At the r2SCAN level, ordered Sc4.5Al1.5N in P-3m1 (under 8 GPa pressure) shows an average volume per atom of 17.3 Å³/atom.
According to MS2, indium arsenate in C222_1 (remark: doubtful: it relaxed to a cell whose proportions differ from the given one's by over 8%) has an average volume per atom of 14.4 Å³/atom.
At the vdW-DF2 level, Sc2SrS3O in Cmc2_1 shows an average volume per atom of 20.7 Å³/atom.
At the PBEsol level, Pb2AuPtLa in P4/nmm shows an average volume per atom of 24.5 Å³/atom.
At the HSE06 level, SrBiFeNbO6 in R3 (-1.5% biaxial strain in the (0001) plane) shows an average volume per atom of 13.1 Å³/atom.
At the PBEsol level, In2AgAu in P3m1 (remark: doubtful: the cell's symmetry or starting geometry may have kept it from a lower structure) shows an average volume per atom of 20.7 Å³/atom.
According to rev-vdW-DF2, PuBr3-type neodymium bromide has an average volume per atom of 29.5 Å³/atom.
At the PBEsol level, CsKSb3 in Fmmm shows an average volume per atom of 41.2 Å³/atom.
At the PET-OMat-S (machine-learned potential) level, TiTaP in Pnma shows an average volume per atom of 15.0 Å³/atom.
According to SevenNet-l3i5 (machine-learned potential), AlB2-type zirconium diboride ([0001] axis strained uniaxially by -2%) has an average volume per atom of 10.2 Å³/atom. Experimentally, unstrained ZrB2 (P6/mmm) has a volume of 10.18 Å³/atom (diffraction).
At the HSE06+D3 level, ordered BeCl1.5I0.5 in Cm shows an average volume per atom of 28.1 Å³/atom.
At the PBEsol level, Al2CuTi2 in R3m ([0001] axis strained uniaxially by +1%) shows an average volume per atom of 15.5 Å³/atom.